Task: estimate the HSE06@PBE result for AsBeK4P (R3m, no. 160) ([1-100]–[0001] shear strain: +2.25%).
Answer: calculated VBM–CBM gap 1.59 eV

Task: estimate the PET-OMat-S (machine-learned potential) result for CoGePt (F-43m, no. 216).
Answer: B0 167 GPa

Task: estimate the PBEsol result for alpha-quartz silicon(IV) oxide (-1% equibiaxial strain in (0001)).
Answer: volume per atom 12.7 Å^3/atom
Measurements on unstrained SiO2 (P3221) find a volume of 12.56 Å³/atom (298 K, diffraction).

Q: What does LDA give for Co2P2S3Se3 (R3, no. 146)?
A: The N(E) within ~0.2 eV of EF is 0.193 states/eV per atom.

Task: estimate the HSEsol result for CuGaI4 (I-4) (+2.25% biaxial strain in the (001) plane).
Answer: calculated lowest direct band-gap energy E_dir 2.927 eV

Q: What does PBEsol give for FeTaO4 (iron orthotantalate) (F222, no. 22) (+1.6% [100] uniaxial strain)?
A: The unit-cell parameter a is 5.472 Å, the b-axis length is 5.474 Å, the lattice parameter c is 9.820 Å, the calculated density is 6.794 g/cm3, the ⟨dNN⟩ is 1.969 Å and the shortest Fe–neighbor distance in the first coordination shell is 1.974 Å.

Task: estimate the GW (G0W0 from PBE) result for B5N6Sc (P3m1, no. 156).
Answer: calculated VBM–CBM gap 2.38 eV

Task: estimate the rev-vdW-DF2 result for MgGeO2 (Amm2).
Answer: volume per atom 11.8 Å^3/atom

Q: What does SevenNet-0 (machine-learned potential) give for Pb2ZrTiO6 (lead zirconate titanate 50/50) (Pmm2, no. 25) (+1.5% [100] uniaxial strain)?
A: The volume per atom is 14.5 Å^3/atom.

Task: estimate the PBE result for Hf2Ta3C5 (C2/m) (-2% uniaxial strain along [010]) (remark: doubtful).
Answer: strain energy Es 10.30 meV per atom

Q: What does rVV10 give for O2PbZn (P4mm, no. 99) (remark: doubtful)?
A: The hole conductivity effective mass (directional harmonic mean) is 0.884 m0.

Task: estimate the WC result for GeHfO6Sr2 (Fm-3m, no. 225) (remark: doubtful).
Answer: hole conductivity effective mass (directional harmonic mean) 1.189 m0

Task: estimate the PBEsol result for Bi2LiNaO6 (R3, no. 146).
Answer: enthalpy of formation -1.16 eV per atom

Task: estimate the HSE06@PBE result for Y2SSe2 (P-6m2) (+2% biaxial strain in the (0001) plane, other dimensions held).
Answer: calculated VBM–CBM gap 1.89 eV

Q: What does PBEsol give for GeSi (Cm, no. 8)?
A: The unit-cell parameter a is 7.840 Å, the b-axis length is 7.837 Å, the lattice parameter c is 6.786 Å, the calculated density is 3.929 g/cm3, the ⟨dNN⟩ is 2.376 Å and the conventional unit cell angle β is 125.3 °.

Task: estimate the PBEsol result for In5Cl9 (R-3c) (-2.4% biaxial strain in the (0001) plane) (remark: doubtful: the k-points may have missed a band edge, or a crossing of bands).
Answer: CBM effective mass 0.73 m0